First-principles data

| Crystal | Symmetry | Theory | Volume [Å³ per atom] | expt. |
|---|---|---|---|---|
| monoclinic Bi$_{2}$ScSbS$_{3}$Te$_{3}$ | Cm | PET-OMat-S+D3(BJ) (machine-learned potential) | 28.1 | - |
| V2NbBC2 | P3m1 | MACE-MPA-0 (machine-learned potential) | 10.0 | - |
| monoclinic PbGeSi$_{4}$N$_{8}$ | Pm | GFN1-xTB (tight binding) | 12.2 | - |
| rhombohedral NiAl$_{3}$ | R$\bar{3}$m | GGA-PBE | 14.6 | - |
| monoclinic SiGe$_{3}$ | Cc | GFN1-xTB (tight binding) | 21.9 | - |
| ZnCd3O4 | P-43m | GGA-PBE | 15.7 | - |
| tetragonal Na$_{12}$O$_{4}$BrClI$_{2}$ | I4/mmm | MACE-MPA-0 (machine-learned potential) | 20.9 | - |
| Si3C2Ge | C2 | GGA-PBE | 13.7 | - |
| trigonal Cd$_{4}$S$_{3}$Se | P3m1 | GGA-PBE | 26.9 | - |
| hexagonal Nb$_{2}$BP | P6$_{3}$/mmc | PET-MAD-S 1.6 (machine-learned potential) | 14.2 | - |
| tetragonal Sn$_{3}$Ge | I$\bar{4}$2d | GGA-PBEsol | 24.6 | - |
| cubic Hf$_{3}$ZrC$_{4}$ | Pm$\bar{3}$m | PBE+rVV10L | 12.6 | - |
| CdTe | - | r²SCAN | 35.3 | volume 34.01 Å³/atom (diffraction) |
| orthorhombic AlGa$_{3}$Sb$_{3}$As | Amm2 | PET-MAD-S 1.6 (machine-learned potential) | 27.6 | - |
| rhombohedral Mg$_{2}$Zn$_{2}$Te$_{3}$Se | R3m | MACE-MPA-0 (machine-learned potential) | 30.6 | - |
| RbZnBr3 | P63/mmc | PET-MAD-S 1.6 (machine-learned potential) | 30.5 | - |